Simulation summary

PBEsol predicts that TaCoAl (space group Cmmm) (at 1.5 GPa) has an electronic density of states near the Fermi level (within about 0.2 eV) of 0.783 states/eV per atom.
In experiments on YMn6Sn6 (P6/mmm), a = 5.54, c = 9.02 Å (HfFe6Ge6-type hexagonal, 300 K, x-ray diffraction). PBE gives Y166 (YMn6Sn6) (space group P6/mmm) an a-axis length of 5.452 Å, a lattice parameter c of 8.991 Å, a ρ of 8.113 g/cm³, an average nearest-neighbor distance of 2.769 Å, a shortest bond length from Mn to its first coordination sphere of 2.726 Å and a distance from manganese to the furthest atom in its first coordination sphere of 2.832 Å.